rev-vdW-DF2 predicts that the reaction Si(CH3)3(OC(CF3)(CHC(CF3)(O)))* → hfac* + Si(CH3)3* on Ir(111) (hfac: hexafluoroacetylacetonate) (remark: this method missed its lab check) has an activation barrier from the adsorbed reactant of 1.16 eV and an energy of the transition state relative to the gas-phase reactant of -0.92 eV.
r²SCAN+rVV10 predicts that an O atom (in a molecule with no bond to the surface; bonded to H and C; accepting 2 H bonds from O, donating an H bond to O) of intact adsorbed BuOH on low-cristobalite SiO2 (101) facet terminated by single silanols at 4.9/nm² (0.61 nm⁻² coverage) has a bond length O-H of 0.98 Å, a bond length O-C of 1.44 Å, a shortest hydrogen-bond length from H to its acceptor (accepted from O) of 1.73 Å, a hydrogen-bond length from H to its acceptor (donated to O) of 1.86 Å and a height above the adsorbate-free surface's top heavy atom of 1.0 Å.
RPBE//rev-vdW-DF2 gives the reaction cyclo[CCCH2CH2CCCH2CH]* → cyclo[CCCH2CHCCCHCH2]* + H* on Rh(211) (remark: not checked against measurements) a reaction energy (each species adsorbed separately) of 0.06 eV.
optB88-vdW//rev-vdW-DF2 gives the elementary step MoO2(NH2)Br2* → MoO2(NH)Br2* + H* on β-Mo2N(001) (Mo/N termination) (remark: this method puts whole depositions too far uphill) a reaction energy (each species adsorbed separately) of 0.48 eV.
r²SCAN-D4//PBE0-D3(BJ) gives the gas-phase reaction CH3CH(CH3)CH2CH(CH3)CH3 → CH3CH(CH2)CH3 + CH3CHCH3 a reaction enthalpy at 298 K of 317.9 kJ/mol.
LAK on r²SCAN geometries gives a Zn atom (bonded to 4 O; 3.11 Å from the defect) at interstitial H (charge -1; as H on metal; nearest metals Zn at 1.8 Å, In at 1.9 Å, Ga at 2.9 Å, Zn at 3.1 Å and In at 3.1 Å) in a-InGaZnO (In:Ga:Zn = 3:2:1) (remark: such values missed their lab check; a learned potential made the glass; usually not the lowest form at this charge) a quadrupole coupling C_Q of ⁶⁷Zn of 18.3 MHz.
HISS gives chlorine substituting for oxygen in amorphous indium gallium zinc oxide (In:Ga:Zn = 4:2:3) (at an O site with original Ga–O bonds of 1.89 and 1.92 Å and In–O bonds of 2.29 and 2.30 Å, E_F at the CBM, referenced to ½Cl2 and ½O2) (remark: a learned potential made the glass; not checked against measurements; one site in one model) a formation energy (charge +1) of 2.73 eV.
rev-vdW-DF2//r²SCAN+rVV10 gives the reaction [CH3O3S]* + HfCl4 → Cl* + [CH3O3S]HfCl3* at a full inhibitor layer of methanesulfonic acid (bound by MeSO3H → CH3SO3* + ½ H2; 6.1 per nm²), less one molecule per cell, on W (110), bare (1.48 nm² supercell) (remark: not checked against measurements; an unconfirmed saddle) a transition-state energy (relative to the separated reactants) of -0.29 eV and an activation barrier (from the adsorbed state) of 0.79 eV.
RPBE on r²SCAN+rVV10 geometries gives one Ga atom on free-standing monolayer 1H-WS2 with two S vacancies, one in each face and as close as they can be (remark: the same calculation in r2SCAN+rVV10 missed its lab check) a binding energy (at its deepest site, against the free atom, positive if bound) of 1.55 eV, an energy relative to the free atom (at the transition state for passing through) of 2.59 eV, an energy relative to an adatom on the pristine sheet (at its deepest site) of -1.25 eV and an energy relative to an adatom on the pristine sheet (at the transition state for passing through) of 2.89 eV.
r2SCAN gives ZnIr2B2 in I4/mmm a lattice constant a of 2.967 Å and a lattice constant c of 12.605 Å. In experiments on it, a = 2.963, c = 12.621 Å (diffraction).
r²SCAN+rVV10//rev-vdW-DF2 gives the sublimation 1/6 Al6(C3H7N)6H6(s) → AlC3H8N(g) (C3H7N has SMILES CC(C)[N-2]) (molecular solid, space group: P-1, formula units per primitive cell: 4) (remark: the same calculation in rev-vdW-DF2 missed its lab check on differences between like compounds) a static sublimation energy (no vibrations) of 551.4 kJ/mol and a sublimation enthalpy at 298 K (estimated as the static energy minus 2RT) of 546.5 kJ/mol.
rev-vdW-DF2 gives Si3H8 adsorbed on Si-terminated tetragonal MoSi2(112) precovered with 16.9 Si per nm² (1.24 nm² cell) (remark: the surface itself rearranges; the layer rearranges into a lower form than its reference; the layer has a lower arrangement that the search missed) a net Bader charge on the adsorbate of -0.07 e, a work function change on adsorption of -0.04 eV and a highest harmonic wavenumber of the adsorbate of 2154 cm-1.
r²SCAN+rVV10 gives the reaction [C5HF6O2]* + Hf(NMe2)4 → NMe2* + [C5HF6O2]Hf(NMe2)3 (Hf(NMe2)4 = tetrakis(dimethylamido)hafnium) at a full inhibitor layer of hexafluoroacetylacetone (enol) (bound by Hhfac + NH2* → C5HO2F6* + NH3; 1.7 per nm²), less one molecule per cell, on a-Si3N4 with 4.3 NH2/nm² and 4.3 NH/nm² (1.16 nm² supercell) (remark: not checked against measurements; from a constrained structure, not a true saddle; its edge-sharing tetrahedra may be unusually reactive; one patch of a glass that a learned potential made; the slab has a lower form) a transition-state energy (relative to the separated reactants) of 1.43 eV and an activation barrier (from the adsorbed state) of 2.47 eV.
PBEsol gives chromium-doped HfO2, monoclinic P21/c polymorph, 6.25% cation-site substitution, 1.56% of O sites vacant as compensation (unstressed, disorder represented by a single Hf30Cr2O63 quasirandom cell) a mean static permittivity (at fixed strain) of 18.4, a lowest principal static permittivity (at fixed strain) of 15.3, a middle principal static permittivity (at fixed strain) of 18.6 and a highest principal static permittivity (at fixed strain) of 21.2.
PBEsol gives the Al vacancy on Al-terminated D023 Al3Zr(101) (ideal cut, lowest-energy termination) (remark: the same calculation in r2SCAN missed its lab check on pure metals' adatoms; a lower path may exist) a migration barrier (across [010]) of 2.69 eV and an activation energy of diffusion, formation plus migration (across [010], stoichiometric crystal at 300 °C) of 3.12 eV.
r²SCAN with semicore states predicts that an O atom (bonded to 3 In and 1 Zn at 1.97 to 2.40 Å) in amorphous In-Zn oxide (In:Zn = 1:2) (defect-free, quenched sample 1) (remark: such values missed their lab check; a learned potential made the glass) has a quadrupole coupling C_Q of ¹⁷O of 2.82 MHz.